DFT results

Ta3Nb4Mo (space group P4/mmm) by r2SCAN → mean atomic volume 17.7 Å3/atom
Y6Zn5Sn (space group Immm) by r2SCAN → mean atomic volume 23.3 Å3/atom
MgAg4Zn5 (space group P4/mmm) by r2SCAN → mean atomic volume 15.8 Å3/atom
BaCu(CO3)F2 (space group P63/m) by r2SCAN+U → mean atomic volume 12.4 Å3/atom; vs observed: BaCu(CO3)F2 (Pbcm): volume 12.48 Å³/atom (diffraction)
ScTi5Fe6 (space group Immm) by r2SCAN → mean atomic volume 13.0 Å3/atom
Ta2Ga3 (space group C2/m) by r2SCAN → mean atomic volume 16.3 Å3/atom
Ti2TaSe6 (space group C2/m) by r2SCAN+rVV10 → mean atomic volume 22.7 Å3/atom
LiMoO2 (space group C2/m) by r2SCAN+U → mean atomic volume 10.1 Å3/atom
Hf3B4 (space group Immm) by r2SCAN → mean atomic volume 11.6 Å3/atom
C6H4Cl2MnN2 (space group P21/c) by r2SCAN+rVV10 → mean atomic volume 14.3 Å3/atom
Sc8GaSn2 (space group C2/m) by r2SCAN → mean atomic volume 23.2 Å3/atom
AmTiSiO5 (space group Cc) by r2SCAN+U → mean atomic volume 12.2 Å3/atom
CeAg2ZnF8 (space group P-1) by r2SCAN → mean atomic volume 14.3 Å3/atom
La2MoO4(SeO3)2 (space group P-1) by r2SCAN → mean atomic volume 15.3 Å3/atom
La5NiGe3 (space group P63/mcm) by r2SCAN → mean atomic volume 28.2 Å3/atom
Pd2Al13 (space group P-1) by r2SCAN → mean atomic volume 15.5 Å3/atom